In8N4P2SbAs (Cm) by PET-OMAD-S (machine-learned potential) → Hill shear modulus 23.64 GPa, VRH-averaged elastic modulus E 64.23 GPa, maximum zone-centre phonon frequency ω_max of the modelled cell 505.2 cm-1, ΔH_mix relative to In4N2PAs (R3m) and In4N2PSb (R3m) 3.575 meV/atom, Poisson's ratio (Voigt–Reuss–Hill average) 0.358, longitudinal wave velocity of the polycrystalline aggregate 4.210 km s⁻¹
Cd2ZnSeTe2 (I-4m2), (1 0 0) surface, 4.4 Å film by r2SCAN meta-GGA → surface energy γ 0.3 J/m^2
HfSTe (P21/m), neutral S interstitial, 24-atom cell by r²SCAN+D3(BJ) → largest displacement magnitude among host-lattice atoms 0.945 Å
ordered CoGe0.2Si0.8 (P4/m), (1 0 1) surface, 9.7 Å film by r²SCAN+rVV10 → calculated VBM–CBM gap 0.0 eV
YIrGa (Pnma) by HSE06 hybrid DFT → DOS near EF (about ±0.4 eV) 0.489 states/eV per atom
ordered Ga0.4Al0.6P0.6Sb0.4 (Imm2), neutral Ga on the P site (GaP) (next to 4 Al), 30-atom cell by DFT (PBEsol) (remark: doubtful: it relaxed to a cell whose proportions differ from the given one's by over 8%) → calculated largest gap near EF 0.368 eV, calculated electronic gap between occupied and empty levels 0.000 eV
Ag2Cu7 (R-3) by PET-OMat-S (machine-learned potential) → volume per atom 13 Å^3/atom
GeSi6C (R3m), (11-20) surface, 5.5 Å film by DFT-LDA → electron work function 5.1 eV
SrYAl4 (F-43m), neutral Sr vacancy (VSr), 24-atom cell by MS1 → DOS near EF (about ±0.4 eV) 0.488 states/eV per atom
PdCuIn4 (I422), neutral Pd vacancy (VPd), 24-atom cell, from the pure elements by HSE06 hybrid DFT (remark: doubtful: it includes the strain energy of another functional's geometry) → formation enthalpy 1.9 eV
Ti6GaSn2 (P31m), neutral Ga on the Sn site (GaSn), 27-atom cell, from the pure elements by DFT (PBEsol) → formation enthalpy 0.2 eV
Zr4Co (Ibam), (0 1 0) surface, 12.6 Å film by HSE12s (remark: doubtful: it includes the strain energy of another functional's geometry) → surface energy γ 1.6 J/m^2
Y2IrIn (P4/mmm), substitutional Zn impurity at the In site (ZnIn), 1 in 8 by r2SCAN meta-GGA → DOS near EF (about ±0.4 eV) 0.521 states/eV per atom
HfTaC2 (P4/nmm), (100) surface, 6.4 Å film by HSE12s → electron work function 3.8 eV
La2OS2 (Cmc21) by PBEsol+D3 (remark: doubtful: it includes the strain energy of another functional's geometry) → E_f -2.8 eV/atom
SrZnCl4 (I41/a), (001) surface, 7.1 Å film by HSE06 hybrid DFT → mean nearest-neighbour distance 2.399 Å, film thickness (nucleus to nucleus) 6.070 Å, minimum interatomic distance 2.273 Å
ordered Cs2Ba0.5Sr0.5CdAs2 (I-42m) by PBEsol+D3 → E_f -0.6 eV/atom
FrY2F7 (Cmmm), S substituting for F (site 2 of 3), 1 in 21 by EV93 (remark: doubtful: differences from other cells or methods may come from unequal k-meshes, smearings or other settings) → maximum local spin moment 0.535 μB
BaNi2SnSb (P4/nmm), substitutional Mg impurity at the Sn site (MgSn), 10% Mg by HSE12 → DOS near EF (about ±0.4 eV) 0.430 states/eV per atom
ordered Ga0.75Al0.25P0.5Sb0.5 (P3m1) by DFT (PBEsol) → single-crystal elastic constant C33 144.3 GPa, single-crystal elastic constant C44 28.75 GPa, Poisson's ratio (Voigt–Reuss–Hill average) 0.265, empirically estimated Vickers hardness 5.286 GPa, longitudinal wave velocity of the polycrystalline aggregate 4.866 km s⁻¹, transverse elastic wave velocity in the polycrystal 2.751 km s⁻¹
Hf2CN (P4/nmm), (110) surface, 4.6 Å film by DFT (PBEsol) → electron work function 2.6 eV
Mn3Ge (Pm-3m), (311) surface, 5.4 Å film by optPBE-vdW (remark: doubtful) → DOS near EF (about ±0.2 eV) 1.052 states/eV per atom, spin polarization near the Fermi level 10.46 %, maximum local spin moment 3.156 μB
BaSrAg2Sb2Se6 (Pm) by HSE06 hybrid DFT → volume per atom 28 Å^3/atom
ZnBr2 (I-42d) by r2SCAN meta-GGA → length of lattice vector a 5.819 Å, lattice parameter c 10.67 Å
NiGe, (10-10)-oriented film, about 10 Å thick, with Ru for the outermost Ni by DFT (PBEsol) → DOS near EF (about ±0.2 eV) 0.694 states/eV per atom
Mn2CoZn (P4mm) by v2-sregTM → DOS near EF (about ±0.2 eV) 0.824 states/eV per atom, average band velocity magnitude at EF 1.625 10⁵ m/s, spin polarization near the Fermi level 19.14 %, maximum local spin moment 2.564 μB
9R Cu by DFT (PBEsol) → volume per atom 11 Å^3/atom [experiment: Cu (Fm-3m): volume 11.83 Å³/atom (diffraction)]
Au5Ag2Zn5 (C2/m), substitutional Cd impurity at the Au site (CdAu) (next to 4 Ag, 2 Au and 6 Zn), 1 in 15 by r2SCAN meta-GGA → length of lattice vector a 12.25 Å, unit cell dimension b 3.832 Å, lattice parameter c 9.291 Å, mean distance between the dopant and its 12 nearest neighbours 2.860 Å, volumetric strain based on volume per atom 0.404 %
MgIn2Ga (I-4m2), (110) surface, 8.8 Å film by SevenNet-l3i5 (machine-learned potential) → surface energy γ 0.4 J/m^2
Ti4SnC2P (P-6m2), (11-20) surface, 4.7 Å film by r2SCAN meta-GGA → DOS near EF (about ±0.2 eV) 0.597 states/eV per atom
Ti3B4 (C2/m), Ga substituting for B (3-fold site), 1 in 20 by SOGGA (remark: doubtful: it includes the strain energy of another functional's geometry) → substitution energy 3.4 eV
ordered Fe5Co6Al0.5In0.5 (C2/m) by DFT (PBEsol) → E_f -0.1 eV/atom